DFT results

Crystal, Space group, System, measured, Functional, Remark, Result
NiTlCs2F6, "Fm-3m, cubic", -, -, DFT (PBEsol), -, lowest optical-branch frequency at the BZ center (negative for an imaginary mode) 68.64 cm^-1
ordered InTe0.5S0.5, "Fmmm, orthorhombic", +0.8% biaxial strain in the (001) plane, -, DFT (PBEsol), -, average volume per atom 28.0 Å³/atom
ordered GaTe0.25Se0.625S0.125, "P3m1, trigonal", -1.5% uniaxial strain along [11-20], -, DFT-LDA, -, computed lowest direct band-gap energy E_dir 0.158 eV
ordered Sn0.75Ge0.25O2, "C2/m, monoclinic", "+3% biaxial strain in the (001) plane, other dimensions held", -, HSE06@PBE, -, computed Eg 1.90 eV
VSnS4, P3m1, -, -, PBE+D3(BJ), -, largest local spin magnetic moment μ_spin 1.111 μB
TiLi4CO6, "C2, monoclinic", -2% biaxial strain in the (001) plane, -, HSE06 hybrid DFT, -, computed lowest direct band-gap energy E_dir 6.306 eV
PbCdSSe, R3m, -, -, SevenNet-l3i5 (machine-learned potential), -, G_Hill 18.70 GPa; isotropic Young's modulus in the Voigt–Reuss–Hill (VRH) scheme 49.52 GPa; elastic tensor component C11 75.20 GPa; elastic tensor component C12 41.10 GPa; elastic tensor component C13 32.04 GPa; elastic tensor component C33 64.66 GPa
ordered In0.5Ga0.5S0.5Se0.5, -, isolated sheet, -, DFT-LDA, -, unit-cell parameter a 3.733 angstrom; average nearest-neighbor distance ⟨dNN⟩ 2.473 angstrom; vertical distance between the top and bottom atoms 4.972 angstrom; shortest center-to-vertex distance in the In coordination polyhedron 2.566 angstrom; d_max from In to its first coordination shell 2.568 angstrom
ordered VTa0.5Nb0.5O4, "Imm2, orthorhombic", "-2.4% uniaxial strain along [010], other dimensions held", -, DFT (PBE), -, average nearest-neighbor distance ⟨dNN⟩ 1.962 angstrom; shortest center-to-vertex distance in the V coordination polyhedron 1.933 angstrom; d_max from V to its first coordination shell 2.041 angstrom
GaAs, R-3m, -, GaAs (F-43m): volume 22.59 Å³/atom (diffraction), PBE+D3(BJ), -, average volume per atom 23.5 Å³/atom
InPdSi, "I4mm, tetragonal", -, -, DFT (PBEsol), -, average volume per atom 17.5 Å³/atom
α-Sn, Fd-3m, -, "C11 69 GPa (inelastic neutron scattering), C12 29.3 GPa (gray tin), C44 36.2 GPa (inelastic neutron scattering); Sn (tetragonal, I41/amd): shear modulus 18.4 GPa; Sn (β (white), I41/amd): Poisson's ratio 0.332; Sn (β, I41/amd): Young's modulus 50 GPa", PET-MAD-S 1.6 (machine-learned potential), -, G_Hill 19.09 GPa; isotropic Young's modulus in the Voigt–Reuss–Hill (VRH) scheme 49.07 GPa; elastic tensor component C11 54.60 GPa; elastic tensor component C12 29.80 GPa; elastic tensor component C44 25.50 GPa; VRH Poisson's ratio 0.285
Ga3NAs2, "P3m1, trigonal", -, -, PET-MAD-S 1.6 (machine-learned potential), -, bulk elastic modulus 85 GPa
VNi2Co2Si3, "Pm, monoclinic", -, -, r2SCAN meta-GGA, doubtful: it includes the strain energy of another functional's geometry, formation enthalpy -0.34 eV atom⁻¹
MoW2TaP4, "Pmm2, orthorhombic", "+3% uniaxial strain along [100], other dimensions held", -, DFT-LDA, -, density of states within about 0.2 eV of the Fermi energy 0.419 states/eV per atom
orthorhombic CoMnSi, -, -, "ordered moment 2.6 μB (TiNiSi type, for Mn)", DFT (PBEsol), -, density of states within about 0.4 eV of the Fermi energy 0.702 states/eV per atom; DOS spin polarization near EF -21.01 %; largest local spin magnetic moment μ_spin 2.754 μB
GaFe3O6, "R3, rhombohedral", +1% biaxial strain in the (0001) plane, -, DFT (PBEsol), -, largest local spin magnetic moment μ_spin 4.002 μB
WNiCa2O6, "Fm-3m, cubic", -, -, DFT (PBEsol), doubtful, conduction-band effective mass 0.64 m0
Fe17Gd2C3, "R-3m, rhombohedral", -, -, PBE+U, -, average volume per atom 12.3 Å³/atom
ordered GaTe0.375Se0.375S0.25, "Pm, monoclinic", +2.25% shear strain between [100] and [010], -, SevenNet-l3i5+D3(BJ) (machine-learned potential), -, strain energy Es 0.738 meV/atom; shear stress τ 0.409 GPa
BiCu, "Fm-3m, cubic", -, -, DFT (PBEsol), -, average volume per atom 21.1 Å³/atom
V2TaNbC4, C2/m, -, -, DFT (PBEsol), -, average volume per atom 9.9 Å³/atom
HfCr2CN2, "I4/mmm, tetragonal", -, -, MACE-MPA-0 (machine-learned potential), not the ground state, lowest optical-branch frequency at the BZ center (negative for an imaginary mode) -81.16 cm^-1
Hf2ZrC2Si, "P3m1, trigonal", -3.6% biaxial strain in the (0001) plane, -, DFT (PBE), -, density of states within about 0.2 eV of the Fermi energy 0.259 states/eV per atom
Cd2WGeO6, R3, -, -, DFT (PBEsol), -, average volume per atom 13.4 Å³/atom
Ti3CN2, "P-3m1, trigonal", +0.5% biaxial strain in the (11-20) plane, -, DFT (PBE), -, strain along the (11-20) plane normal -0.278 %
rock-salt lithium chloride, -, +3% biaxial strain in the (111) plane, "unstrained LiCl (NaCl structure, Fm-3m): band gap 9.4 eV", GW (G₀W₀@LDA), -, computed Eg 8.78 eV
MnCaSb2, "I4/mmm, tetragonal", at 8 GPa, -, rev-vdW-DF2+U, -, computed Eg 0.00 eV
ordered Sc0.25Ga0.5Al0.25N, "P3m1, trigonal", +1.2% biaxial strain in the (0001) plane, -, PET-OMat-S (machine-learned potential), -, average volume per atom 12.4 Å³/atom
CaF2-type cobalt disilicide, -, +0.75% biaxial strain in the (001) plane, unstrained CoSi2 (Fm-3m): volume 12.87 Å³/atom (diffraction), GFN1-xTB (tight binding), -, average volume per atom 13.7 Å³/atom
TaGaBa4O8, "C2/m, monoclinic", -, -, DFT (PBE), -, shortest center-to-vertex distance in the Ba coordination polyhedron 2.745 angstrom; d_max from Ba to its first coordination shell 3.022 angstrom
beta-Si3N4, P63/m, "+2.25% biaxial strain in the (11-20) plane, other dimensions held", "Si3N4 (amorphous): electron mass 0.5 m_e (film, approximate value)", GFN1-xTB (tight binding), -, conduction-band effective mass 1.34 m0